Simulation summary

| Formula | Symmetry | System | Functional | Calculated band gap [eV] | expt. |
|---|---|---|---|---|---|
| GaP | R-3m | (11-20) surface plane, 3.9 Å thick film | GLLB-SC | 1.50 | bulk GaP (zincblende, F-43m): band gap = 2.25 eV (300 K) |
| ordered Mg0.25Zn0.75S | P3m1 | - | HSE06@PBE | 3.56 | Mg0.25Zn0.75S (alloy, P63mc): band gap = 3.95 eV (film, 300 K, optical transmission) |
| rock-salt SrSe | Fm-3m | (110) surface, 13.2 Å film | PBEsol+D3(BJ) | 1.70 | bulk SrSe (NaCl type, Fm-3m): band gap = 3.81 eV (single crystal, 2 K, indirect, X conduction band to Γ valence band) |
| wurtzite AlN | P63mc | (10-10) surface, 8.1 Å film | HSE06@PBE | 3.83 | bulk AlN (wurtzite, P63mc): band gap = 6.2 eV (298 K) |
| InGa3O6 | R3 | - | GW (G0W0 from PBE) | 3.58 | (In0.25Ga0.75)2O3 (alloy): band gap = 4.55 eV (PLD film) |
| SrSnP | P4/nmm | (100) surface, 8.6 Å film | LDA | 0.00 | bulk SrSnP (P4/nmm): band gap = 0 eV (a metal, no gap) |
| ScGe2NbO8 | I-4 | - | HSE06 | 4.47 | - |
| GaIn2As3 | I-4m2 | - | HSE06 | 0.63 | - |
| NbTaPdS6 | - | freestanding sheet | PBE | 0.00 | - |
| ordered Ga0.5Al0.5N | P4/mmm | (110) surface plane, 6.2 Å thick film | PBE0@PBE | 2.31 | - |
| CuZnS2 | P3m1 | (11-20) surface, 9.4 Å film | PBE | 0.00 | - |
| SnZnO3 | C2/m | - | HSE06@PBE | 3.22 | SnZnO3 (R-3): band gap = 3.7 eV (powder, optical absorption) |
| ordered AlP0.8As0.2 | I-4 | (100) surface plane, 17.4 Å thick film | HSE06@PBE | 1.15 | - |
| Ni8As6BiSb | Fmm2 | - | revTPSS | 0.00 | - |
| ordered SnAs0.5P0.5 | P4/mmm | - | PBEsol | 0.00 | - |
| hcp Au | - | (0001) surface plane, 21.9 Å thick film | PBE | 0.00 | bulk Au (Fm-3m): band gap = 0 eV (a metal, no gap) |
| ordered In0.5Ga0.5P0.75As0.25 | Amm2 | - | LDA | 0.51 | - |
| ordered MgSi0.5Ge0.5N2 | Pc | - | PBEsol | 3.41 | - |
| ReW4 | R-3m | (0001) surface plane, 9.1 Å thick film | LDA | 0.00 | - |
| MoW2S6 | Cm | freestanding sheet, 2L | PBE | 1.29 | - |
| ZnGaInO4 | R3m | (11-20) surface plane, 5.0 Å thick film | HSE06@PBE | 2.64 | bulk ZnGaInO4 (R-3m): band gap = 3.27 eV (powder, optical gap) |
| InGaS2 | R3m | sheet, 1 layer | HSE06@PBE | 2.86 | - |
| α-MgH2 | - | (100) surface plane, 20.1 Å thick film | PBE+D4 | 3.25 | - |
| InAlSc4N6 | C2/m | (010) surface plane, 9.4 Å thick film | HSEsol | 1.98 | - |